Calculated properties

KSr(BH4)3 (Pna21, no. 33) by HSE06 => calculated min. direct gap 7.42 eV, calculated band gap with SOC 7.42 eV
La2HBr3 (C2/m, no. 12) by HSE06 => calculated min. direct gap 0.62 eV
PdF2 (P21/c) by HSE06 => calculated min. direct gap 2.91 eV, calculated band gap with SOC 2.80 eV
Cs3Pa2Se5F2 (I4/mmm, no. 139) by HSE06 => calculated min. direct gap 1.50 eV
Cs8CmO6 (P-1, no. 2) by HSE06 => calculated min. direct gap 1.86 eV, calculated band gap with SOC 1.79 eV
Sn5Te4S (R3m) by HSE06 => calculated min. direct gap 0.18 eV, calculated band gap with SOC 0.00 eV
Ba2PmBiO6 (C2/m, no. 12) by HSE06 (remark: 4f levels left out) => calculated min. direct gap 3.66 eV, calculated band gap with SOC 3.57 eV, calculated minimum direct band gap with spin-orbit coupling 3.68 eV
K2Y4Sn2S11 (P4/ncc) by HSE06 => calculated min. direct gap 2.37 eV, calculated band gap with SOC 2.36 eV, calculated minimum direct band gap with spin-orbit coupling 2.36 eV
TlMnScTe3 (Cmcm) by HSE06 => calculated min. direct gap 1.75 eV, calculated band gap with SOC 1.53 eV
MgP4 (P21/c, no. 14) by HSE06 => calculated min. direct gap 1.33 eV, calculated band gap with SOC 1.20 eV
NpZrS4 (C2/m, no. 12) by r2SCAN+rVV10 => calculated min. direct gap 1.18 eV, calculated band gap with SOC 1.06 eV
NdYNBr3 (C2/m) by HSE06 (remark: 4f levels left out) => calculated min. direct gap 3.39 eV
C16H8Br2N2 (Cc, no. 9) by HSE06 => calculated min. direct gap 2.92 eV, calculated band gap with SOC 2.90 eV
La2WO6 (P21/c, no. 14) by HSE06 => calculated min. direct gap 4.73 eV, calculated band gap with SOC 4.54 eV, calculated minimum direct band gap with spin-orbit coupling 4.68 eV
C10H8N4 (P-1, no. 2) by r2SCAN+rVV10 => calculated min. direct gap 1.92 eV
K2AgAs (Cmcm) by HSE06 => calculated min. direct gap 1.97 eV, calculated band gap with SOC 1.81 eV
Li3Sr2YbBiSb2 (Amm2, no. 38) by HSE06 => calculated min. direct gap 1.16 eV, calculated band gap with SOC 0.82 eV, calculated minimum direct band gap with spin-orbit coupling 0.82 eV
CsCu(SO4)2 (P-1, no. 2) by HSE06 => calculated min. direct gap 2.24 eV, calculated band gap with SOC 2.20 eV
Li3In(AsO4)2 (C2/m, no. 12) by HSE06 => calculated min. direct gap 4.49 eV, calculated band gap with SOC 4.47 eV
Rb2Tc3Se6 (C2/c, no. 15) by HSE06 => calculated min. direct gap 1.53 eV, calculated band gap with SOC 1.51 eV
Pr2Zr2O7 (Fd-3m, no. 227) by HSE06 (remark: 4f levels left out) => calculated min. direct gap 5.33 eV
C15H14F2N2O (P21212, no. 18) by HSE06 => calculated min. direct gap 5.01 eV, calculated band gap with SOC 4.72 eV
YAgSiS4 (P21/m, no. 11) by HSE06 => calculated min. direct gap 2.88 eV, calculated band gap with SOC 2.87 eV [measured: YAgSiS4 (P21/c): band gap = 3.18 eV]
RbLiPbO2 (C2/m, no. 12) by HSE06 => calculated min. direct gap 3.59 eV, calculated band gap with SOC 3.34 eV, calculated minimum direct band gap with spin-orbit coupling 3.56 eV